DFT results

1. Mg$_{4}$ZnS$_{3}$Se$_{2}$ (R3m), +1% biaxial strain parallel to (0001), zero out-of-plane strain: SCAN0 calculated lowest direct bandgap 4.195 eV
2. HfSnO$_{4}$ (Pmn2$_{1}$): DFT-HSE06 calculated lowest direct bandgap 2.790 eV
3. CsRbLiInH$_{6}$ (P3m1), -0.8% (0001) biaxial strain: HISS+SOC calculated lowest direct bandgap 3.128 eV
4. Tl$_{3}$Cd$_{2}$Cl$_{7}$ (I4/mmm): DFT-HSE06 calculated lowest direct bandgap 3.949 eV
5. HfSiO$_{4}$ (P-42$_{1}$m): evGW@r2SCAN calculated lowest direct bandgap 5.813 eV
6. MgCdS2 (P-4m2), -3.6% biaxial strain in the (001) plane, other dimensions held: mBEEF calculated lowest direct bandgap 3.196 eV
7. Cs2Sr2PAs (P4mm): sX-LDA calculated lowest direct bandgap 1.395 eV
8. Hf$_{2}$TiSe$_{6}$ (R-3), +3% biaxial strain parallel to (0001), zero out-of-plane strain: vdW-DF3-opt1 calculated lowest direct bandgap 0.526 eV
9. In$_{2}$Al$_{3}$P$_{4}$As (R3m): DFT-HSE06 calculated lowest direct bandgap 1.787 eV
10. Pb$_{2}$CdSnS$_{4}$ (R3m): PBE0+SOC (remark: doubtful: the cells may differ in a second way, such as a distortion that only some of them made, so their differences needn't come from the stated change) calculated lowest direct bandgap 1.427 eV
11. sphalerite ZnTe, +1.5% (111) biaxial strain: DFT-r2SCAN calculated lowest direct bandgap 1.594 eV; vs measured: unstrained ZnTe (sphalerite, F-43m): band gap 2.2 eV
12. Cd$_{3}$Zn$_{3}$Se$_{5}$Te (P3m1): B3LYP calculated lowest direct bandgap 1.587 eV
13. SrNiTeO$_{6}$ (P312): DFT-HSE06 calculated lowest direct bandgap 3.261 eV
14. stannite Cu2ZnGeSe4 (I-42m), -1.2% uniaxial strain along [100]: LAK calculated lowest direct bandgap 0.371 eV; vs measured: unstrained Cu2ZnGeSe4 (I-4): band gap 1.38 eV (powder, diffuse reflectance)
15. cubic GaN, +1.2% (110) biaxial strain: TASK calculated lowest direct bandgap 2.588 eV; vs measured: unstrained GaN (zincblende, F-43m): band gap 3.28 eV (0 K)
16. SrCa$_{2}$Se$_{3}$ (P-3m1): PBEsol+D3(BJ) calculated lowest direct bandgap 2.818 eV